Calculated properties

Calculations on orthorhombic SrScCuTe3 (space group Cmcm, No. 63) with PET-OMAD-S (machine-learned potential) yield a B0 of 42 GPa.
With HSE12, we obtain for tetragonal Nb4W (space group I4/m, No. 87) (+1.5% biaxial strain in the (001) plane) a calculated E_gap of 0.00 eV.
Calculations on tetragonal ordered Ge0.125Si0.875C (space group P-4m2, No. 115) (on the lattice of SnSi7C8) with DD-RSH-CAM yield a calculated E_gap of 2.45 eV.
Experimentally, unstrained CoSi (B20 cubic, P213) has a highest zone-centre phonon of 423.4 cm⁻¹ (single crystal, 40 K, inelastic neutron scattering). With MACE-MPA-0 (machine-learned potential), we obtain for orthorhombic cobalt monosilicide (space group Pnma, No. 62) (-1.2% biaxial strain in the (001) plane) (remark: without LO-TO splitting) a top zone-centre optical mode of 393 cm^-1.
With DFT (r2SCAN), we obtain for Sr7CaAs4 (space group C2/m) a heat of formation of -1.07 eV atom⁻¹.
Calculations on tetragonal TiNb2Ga (space group P4_2/mmc, No. 131) (on the lattice of TiNb2Sn) with DFT-PBEsol yield a DOS within ~0.2 eV of EF of 1.485 states/eV per atom.
Calculations on hexagonal germanium(IV) selenide (space group P6_3mc, No. 186) (-4.5% biaxial strain in the (0001) plane) with rVV10 yield a frequency of the lowest Γ-point optical mode (negative values denote imaginary frequencies) of 21.62 cm^-1.
With DFT (r2SCAN), we obtain for monoclinic BeMn4Se2Te3 (space group Cm, No. 8) (on the lattice of BeCd4Se2Te3) a net magnetization of 2.00 μ_B/atom.
With DFT (r2SCAN), we obtain for tetragonal Pb2CdSnTe4 (space group P4mm, No. 99) (-2.4% biaxial strain in the (110) plane) a length of lattice vector a of 4.491 Å, a c of 12.40 Å, a density ρ of 7.677 g/cm³, a mean nearest-neighbour (NN) spacing of 3.025 Å, a min. Pb–1NN distance of 3.110 Å and a longest Pb bond length in the first coordination shell of 3.269 Å.
Calculations on tetragonal Cd4SnSb (space group P4/mmm, No. 123) with DFT (LDA) yield a heat of formation of 0.11 eV atom⁻¹.
With DFT (r2SCAN), we obtain for rhombohedral CdMg4S2Se3 (space group R3m, No. 160) a calculated minimum vertical band gap of 2.671 eV.
Calculations on CaIrRh (space group Imma) with MACE-MPA-0 (machine-learned potential) (remark: without LO-TO splitting) yield a top zone-centre optical mode of 209 cm^-1.